DFT results

When Ge5Se2Te3 (space group R-3m) (at 1 GPa) is calculated with r²SCAN, the volumetric change is -1.667 %. When BaF2 (space group Fm-3m) (on the lattice of SrF2) is calculated with PBE (remark: without LO-TO splitting), the highest optical phonon frequency at Γ is 322 1/cm. When unstrained BaF2 (fluorite, Fm-3m) is measured, the highest zone-centre phonon is 240.9 cm⁻¹ (single crystal, 300 K, Raman spectroscopy).